Crystal  Symmetry  Functional  Bulk modulus [GPa]  measured
rock salt muriate of potash  -  PBEsol+SOC  19  bulk modulus 18.2 GPa
Ta<sub>2</sub>NbN<sub>3</sub>  P6<sub>3</sub>/mmc, #194  PET-OMat-S (machine-learned potential)  317  -